compound & symmetry & theory & result & measured \\
\hline
Na$_2$Ti$_2$O$_5$ & #12 & r2SCAN, at 0 K, by one route & spontaneous polarization 0.0 μC/cm² & - \\
KCu$_4$Se$_4$ & #164 & r2SCAN & volume per atom 20.8 Å^3/atom & - \\
hexagonal BN & - & r2SCAN+D4 & net magnetic moment μ 0.00 μB/atom & - \\
2H-WTe$_2$ & - & r2SCAN+D4 & average electron effective mass 0.48 m₀ & - \\
SrGaSi & #187 & r2SCAN & ΔH$_f$ -0.55 eV atom⁻¹ & - \\
CaCu$_2$Si$_2$ & #139 & r2SCAN, for the best-conducting or the mean polarisation & first plasmon energy E$_p$ (best-conducting or mean polarisation) 15.09 eV & - \\
Ca$_2$NH & #166 & r2SCAN & volume per atom 16.0 Å^3/atom & Ca2NH (Fd-3m): volume 16.28 Å³/atom (293 K, diffraction) \\
In$_3$PO$_4$ & #173 & r2SCAN+rVV10 & calculated smallest direct band-gap energy E$_g$,dir 1.57 eV & - \\
Nb$_2$NF$_7$ & #12 & HSE06 & calculated band-gap energy 4.41 eV & - \\
ZnBe$_2$S$_3$ & #36 & derived from HSE06 and from r2SCAN's bands fitted to HSE06's (with spin-orbit coupling) & calculated SOC-corrected band gap 4.72 eV & - \\
Na$_2$ThSb$_2$ & #164 & r2SCAN+rVV10 & average electron effective mass 0.74 m₀ & - \\
LiTiOF3 & P1 & r2SCAN+D4 & net magnetic moment μ 0.00 μB/atom & - \\
NaLiPb$_2$Te$_3$ & #160 & r2SCAN & volume per atom 32.8 Å^3/atom & - \\
Y3CuGeO7 & P63 & r2SCAN & density 5.84 g/cc; atomization energy per atom 6.23 eV atom⁻¹ & - \\
C$_2$HN$_3$ & #9 & r2SCAN & clamped-ion dielectric permittivity ε(∞) 4.81; minimum optical phonon frequency at q = 0 472 cm^-1; maximum zone-center phonon frequency with LO-TO splitting 3386 cm^-1; mean polar phonon frequency 904 cm^-1 & - \\
CaY$_2$Te$_3$ & #71 & r2SCAN+rVV10 & spin polarization P of the electric current (P < 0 for minority spin) 0.0 % & - \\